Computed values

monoclinic YSc2N3 (space group C2/m), -0.5% biaxial strain in the (100) plane; PET-OMat-S (machine-learned potential); elastic strain energy 0.848 meV/atom; ⟨σ_∥⟩ (tension positive) -2.129 GPa
trigonal Zn6SeTe5 (space group P3m1), +2% uniaxial strain along [1-100], other dimensions held; r2SCAN meta-GGA; computed band gap 1.15 eV
tungsten disulfide, two-dimensional crystal; HSE06@PBE; ionisation energy 5.91 eV
C14 Be2Cr; GGA-PBEsol (remark: doubtful); electronic DOS in a window of about ±0.4 eV centered on the Fermi energy 0.378 states/eV per atom
WVS2Te2, sheet, +1.5% biaxial strain in its plane; GGA-PBEsol; magnetic moment 0.00 Bohr magnetons per atom
rhombohedral Rh3Pd2Ni2 (space group R3m); GGA-PBE; magnetic moment 0.27 Bohr magnetons per atom
cubic perovskite strontium titanate; r2SCAN meta-GGA; Poisson's ratio (Voigt–Reuss–Hill average) 0.235; polycrystalline P-wave velocity 8.358 km s⁻¹; polycrystalline transverse sound velocity 4.916 km s⁻¹; Debye temperature (elastic) 708.6 K [observed: Poisson's ratio 0.24, longitudinal speed of sound 8.029 km/s (perovskite, 298 K, Hill average of single-crystal elastic constants, ultrasonic pulse), transverse speed of sound 4.77 km/s (perovskite, isotropic aggregate value), Debye temperature 689.6 K (perovskite, cubic, 298 K, from elastic constants, Hill average of single-crystal constants, ultrasonic pulse)]
tetragonal Sr2TiNbO6 (space group I4/m); GGA-PBEsol; mean atomic volume 12.4 A^3/atom
Nb2WMoS8 (space group Pmm2), on the lattice of Nb2WMoSe8; DFT-LDA; computed band gap 0.00 eV
tetragonal ScBiO2Te (space group I4mm), -2% biaxial strain in the (110) plane; GGA-PBEsol; unit-cell parameter a 3.799 angstrom; lattice parameter c 12.01 angstrom; crystallographic density D_x 7.928 g cm⁻³; mean nearest-neighbour distance 2.371 angstrom; shortest Bi–neighbor distance in the first coordination shell 2.305 angstrom; d_max from Bi to its first coordination shell 2.305 angstrom
GeSi3C4 (space group Amm2), on the lattice of SnSi3C4; GGA-PBEsol; mean nearest-neighbour distance 1.946 angstrom; average nearest-neighbor distance at the 4-coordinate Ge site 2.007 angstrom
monoclinic ordered InGa0.5Al0.5O3 (space group Cm), +1.5% uniaxial strain along [010]; MACE-MPA-0 (machine-learned potential); mean atomic volume 12.4 A^3/atom
tetragonal ordered BaZr0.5Ti0.5O3 (space group P4/mmm), -4.5% biaxial strain in the (001) plane; GGA-PBE; mean atomic volume 13.4 A^3/atom
orthorhombic Mg3B2O6 (space group Pnnm), -3% biaxial strain in the (010) plane; PET-OMat-S (machine-learned potential); mean atomic volume 9.2 A^3/atom [observed: unstrained Mg3B2O6 (Pnnm): volume 9.29 Å³/atom (diffraction)]
Ba2TiSnO6 (space group P4/mmm), -3% biaxial strain in the (110) plane; rigid-ion Morse (force field); elastic strain energy 26.44 meV/atom; ⟨σ_∥⟩ (tension positive) -10.99 GPa
Li2Ag3F6 (space group C2/m); GGA-PBEsol; mean atomic volume 12.0 A^3/atom
bcc rubidium; GGA-PBEsol; mean atomic volume 86.5 A^3/atom [observed: volume 88.56 Å³/atom (90 K, diffraction)]
triclinic AsNbO4 (space group P-1); MACE-MPA-0+D3(BJ) (machine-learned potential); mean atomic volume 13.7 A^3/atom
rhombohedral CuAlTi2O6 (space group R3), +2.4% biaxial strain in the (0001) plane; r2SCAN meta-GGA; elastic strain energy 15.84 meV/atom; ⟨σ_∥⟩ (tension positive) 10.59 GPa
trigonal SbPbPO6 (space group P312); MACE-MPA-0 (machine-learned potential) (remark: without LO-TO splitting); top zone-centre optical mode 707 cm-1
tetragonal TiVO4 (space group I41md), +1.5% biaxial strain in the (001) plane; GGA-PBEsol; (001) out-of-plane strain -1.083 %
monoclinic In6P5As (space group Pm), +3% biaxial strain in the (001) plane, other dimensions held; GGA-PBEsol; mean nearest-neighbour distance 2.587 angstrom; shortest In–neighbor distance in the first coordination shell 2.573 angstrom; d_max from In to its first coordination shell 2.668 angstrom
ZrSSe (space group P3m1); PBE+D3(BJ); crystallographic density D_x 4.851 g cm⁻³; mean nearest-neighbour distance 2.598 angstrom; unit-cell parameter a 3.685 angstrom; lattice parameter c 5.887 angstrom; average nearest-neighbor distance at the 6-coordinate Zr site 2.622 angstrom
rhombohedral InSbSe2Te (space group R3m), +2% biaxial strain in the (0001) plane; MACE-MPA-0+D3(BJ) (machine-learned potential) (remark: without LO-TO splitting); top zone-centre optical mode 185 cm-1
monoclinic InGa4AlP6 (space group Cm), +1% biaxial strain in the (100) plane; PET-OMAD-S (machine-learned potential); elastic strain energy 1.968 meV/atom; ⟨σ_∥⟩ (tension positive) 1.488 GPa
cubic RuNiSi (space group F-43m); GGA-PBE; crystallographic density D_x 7.445 g cm⁻³; mean nearest-neighbour distance 2.387 angstrom; unit-cell parameter a 5.513 angstrom; average nearest-neighbor distance at the 4-coordinate Ru site 2.387 angstrom
rhombohedral AlBAs2 (space group R3m); GLLB-SC; electron band mass 0.11 m_0
orthorhombic ordered W0.25Mo0.75S2 (space group Imm2), +2.4% biaxial strain in the (010) plane; DFT-LDA; computed lowest direct band-gap energy E_dir 1.143 eV
tetragonal Tl2CdGeTe4 (space group I-42m), -2% uniaxial strain along [001]; PET-MAD-S 1.6 (machine-learned potential); mean atomic volume 32.5 A^3/atom [observed: unstrained Tl2CdGeTe4 (I-42m): volume 31.08 Å³/atom (175 K, diffraction)]
rhombohedral antimony, at 1.5 GPa; GGA-PBEsol; unit-cell parameter a 4.294 angstrom; lattice parameter c 10.85 angstrom; crystallographic density D_x 7.005 g cm⁻³; mean nearest-neighbour distance 2.923 angstrom; shortest Sb–neighbor distance in the first coordination shell 2.923 angstrom; d_max from Sb to its first coordination shell 2.923 angstrom [observed: Sb (grey, R-3m) at ambient pressure: density 6.69 g/cm³; Sb (rhombohedral, R-3m) at ambient pressure: a = 4.307, c = 11.273 Å (hexagonal axes)]
Ti3MoN2 (space group Imm2), +3% uniaxial strain along [001]; revTPSS; electronic DOS in a window of about ±0.2 eV centered on the Fermi energy 0.700 states/eV per atom
PbSbAsO6 (space group P312), -1% biaxial strain in the (0001) plane; GGA-PBE; static k value 18.5